Simulation summary

r²SCAN run on Ti7Al13 (space group Pmmm) finished: ΔEf = -0.5 eV atom⁻¹
r²SCAN run on Na14Cd3Sb4O20 (space group P-1) finished: ΔEf = -1.7 eV atom⁻¹
r²SCAN+U run on Tl2WO6 (space group P2/c) finished: ΔEf = -1.4 eV atom⁻¹
r²SCAN+rVV10 run on Ba2SrAs4 (space group Fdd2) finished: ΔEf = -1.2 eV atom⁻¹
r²SCAN run on BiCu3Te4 (space group P-43m) finished: ΔEf = -0.1 eV atom⁻¹
r²SCAN+U run on rhombohedral perovskite barium cerate finished: ΔEf = -3.5 eV atom⁻¹ [measured: BaCeO3 (Pnma): formation enthalpy = -1690 kJ/mol (298.15 K, solution calorimetry in HCl + KI)]
r²SCAN run on Fe2MnSi (space group P42/mmc) finished: ΔEf = -0.1 eV atom⁻¹
r²SCAN run on ordered Mg0.8Zn0.2S (space group I4/m) finished: ΔEf = -1.5 eV atom⁻¹
r²SCAN+U run on Ti3V5O16 (space group Cm) finished: ΔEf = -2.7 eV atom⁻¹
r²SCAN run on Zn2BeS3 (space group Cmc21) finished: ΔEf = -1.0 eV atom⁻¹
GGA-PBEsol run on Zr15WO9N16 (space group R3) finished: ΔEf = -2.2 eV atom⁻¹
r²SCAN run on SrLa8Zr7N16 (space group P-1) finished: ΔEf = -1.7 eV atom⁻¹
r²SCAN+D3 run on Ti2Sb3S4 (space group P-1) finished: ΔEf = -1.0 eV atom⁻¹
HSE06+D3 run on cuprous bromide (space group P6222) finished: ΔEf = -0.3 eV atom⁻¹ [measured: CuBr (F-43m): formation enthalpy = -104.6 kJ/mol (298 K)]
r²SCAN run on IrPt7Si2 (space group Pmm2) finished: ΔEf = -0.4 eV atom⁻¹
r²SCAN run on Rb3Ac2AuS4 (space group R-3m) finished: ΔEf = -1.8 eV atom⁻¹